DFT results

| crystal | symmetry | system | lab value | method | volume [Å³/atom] |
|---|---|---|---|---|---|
| orthorhombic Co<sub>4</sub>NbZr<sub>2</sub>Ge<sub>2</sub>Si<sub>2</sub> | Immm, orthorhombic | - | - | r2SCAN meta-GGA | 14.1 |
| triclinic Cu<sub>12</sub>AsSe<sub>3</sub>S<sub>2</sub> | P-1, triclinic | - | - | DFT (PBEsol) | 15.3 |
| Cd2Al2Te5 | C2 | - | - | r2SCAN+rVV10 | 32.8 |
| trigonal ThMnGeO<sub>6</sub> | P312, trigonal | - | - | r2SCAN meta-GGA | 11.9 |
| rhombohedral Pb<sub>2</sub>Ti<sub>2</sub>C | R-3m, rhombohedral | - | - | r2SCAN meta-GGA | 19.5 |
| tetragonal Sc<sub>4</sub>Te<sub>5</sub> | I4/m, tetragonal | - | - | r2SCAN meta-GGA | 27.8 |
| trigonal Zr<sub>2</sub>GeTe<sub>2</sub> | P-3c1, trigonal | - | - | r2SCAN+D4 | 27.4 |
| layered perovskite distrontium titanate | - | no spin | Sr2TiO4 (I4/mmm): volume 13.58 Å³/atom (diffraction) | r2SCAN meta-GGA | 13.6 |